W2S3Se [P3m1] by revTPSS (remark: doubtful: it includes the strain energy of another functional's geometry) → E_f -0.75 eV/atom
Cs3CoBr5 [I4/mcm], -1% biaxial strain in the (001) plane by GGA-PBE → volume 41.2 Å³/atom; vs experimental value: unstrained Cs3CoBr5 (I4/mcm): volume 37.39 Å³/atom (diffraction)
zincblende BeSe, uniaxial [110] strain of +2% by GGA-PBEsol → computed VBM–CBM gap 2.33 eV; vs experimental value: unstrained BeSe (F-43m): band gap 4.0 eV
Ni6MnS8 [Fm-3m] by GGA-PBE → magnetic moment 0.18 Bohr magnetons per atom
alpha-Ti [P6_3/mmc] by PET-OMat-S (machine-learned potential) → volume 17.3 Å³/atom; vs experimental value: volume 17.64 Å³/atom (diffraction)
MgHg2ZnSe4 [I-42m] by SevenNet-l3i5 (machine-learned potential) → Voigt–Reuss–Hill shear modulus 15.07 GPa, Hill-averaged Young's modulus 40.65 GPa, highest Gamma-point phonon wavenumber of the calculated cell 276.9 1/cm, relative energy vs. Pmm2 ordering 6.756 meV atom⁻¹, isotropic Poisson ratio (VRH) 0.349, longitudinal wave velocity of the polycrystalline aggregate 3.301 km/s
La2Au4AgAl [R-3m] by LAK → average DOS within approximately ±0.2 eV of the Fermi level 0.455 states/eV per atom
HgCdSeTe [R3m] by GGA-PBE → volumetric mass density 6.486 g cm⁻³, mean nearest-neighbour distance 2.748 Å, a-axis length 4.550 Å, lattice constant c 22.26 Å, mean distance d_avg of the 4 nearest atoms from the Cd site 2.773 Å
SrZrO3 [Imma], -2.4% equibiaxial strain in (001), other strain components zero by PET-OMat-S+D3(BJ) (machine-learned potential) → strain energy 17.95 meV atom⁻¹, average in-plane stress (tensile positive) -9.048 GPa
TiSeTe, sheet, fixed HfSeTe cell by GGA-PBEsol (remark: doubtful) → E_vac − E_F 4.96 eV
ZrTiGe2 [Pmma] by GGA-PBE → average DOS within approximately ±0.2 eV of the Fermi level 0.488 states/eV per atom
CuScF4 [R-3m] by SevenNet-0 (machine-learned potential) → volume 12.5 Å³/atom
Zn2TeS [P4/mmm] by MACE-MPA-0 (machine-learned potential) → lowest zone-center optical phonon frequency (negative if imaginary) -122.8 1/cm
GeBi4Te7 [P-3m1] by rev-vdW-DF2 → a-axis length 4.390 Å, lattice constant c 23.95 Å, volumetric mass density 7.487 g cm⁻³, mean nearest-neighbour distance 3.081 Å; vs experimental value: a = 4.348, c = 23.92 Å, density 7.61 g/cm³ (hexagonal)
CuPt-ordered InAlP2 by HSE06@PBE → computed VBM–CBM gap 2.07 eV; vs experimental value: In0.5Al0.5P (zincblende random alloy, F-43m): smallest direct gap 2.6 eV (film, low-temperature optical absorption)
Ag5Ti2F13 [C2/m], +0.5% biaxial strain in the (001) plane by GGA-PBE → strain energy 0.147 meV atom⁻¹, average in-plane stress (tensile positive) 0.349 GPa
CdHgZn2Te4 [Cm] by PET-MAD-S 1.6 (machine-learned potential) → Voigt–Reuss–Hill shear modulus 16.17 GPa, Hill-averaged Young's modulus 43.04 GPa
Ta2Nb2CN3 [Cm] by LAK → average DOS within approximately ±0.2 eV of the Fermi level 0.281 states/eV per atom
SnSSe, sheet by rev-vdW-DF2 → electron affinity (EA) 5.57 eV
Sn2CGe [Pmn2_1], at a pressure of 1 GPa by LDA → volume 20.2 Å³/atom
Fe [Im-3m] by RPBE → volume 11.8 Å³/atom; vs experimental value: volume 11.73 Å³/atom (diffraction)
MgSnO3 [R3c] by rigid-ion Morse (force field) → energy difference ΔE with respect to the R-3 arrangement having 25% dissimilar-atom pairs -78.98 meV atom⁻¹
PdNi3In2 [P-6m2], -1% (0001) biaxial strain by GGA-PBEsol → volume 15.6 Å³/atom
MgZn4O5 [Cm], -3.6% (100) biaxial strain by GGA-PBE (remark: doubtful: the differences between the cells may be largely numerical noise or rounding) → m_e* 0.19 m_e